Simulation summary

rutile MnF2 in #136 by r²SCANh (remark: without LO-TO splitting) → highest optical phonon frequency at Γ 484 1/cm [measured: highest zone-centre phonon 476 cm⁻¹ (rutile, single crystal, 298 K, B2g, highest Raman-active mode; infrared modes not listed, Raman scattering)]
rock-salt NbC in Fm-3m by optB88-vdW → TO phonon frequency at Γ 513 1/cm [measured: zone-centre TO phonon 567 cm⁻¹ (zone-centre optical mode, TO and LO not distinguished)]
LaPt in #63 by r²SCAN0 → a-axis length 3.980 angstrom, b-axis length 11.113 angstrom, cell length c 4.583 angstrom [measured: a = 3.974, b = 11.037, c = 4.558 Å (on the paper's own axes)]
BaHo2ZnO5 in Pnma by RPBE (remark: of the electrons alone, at long wavelengths) → refractive index n 2.12, optical birefringence 0.0222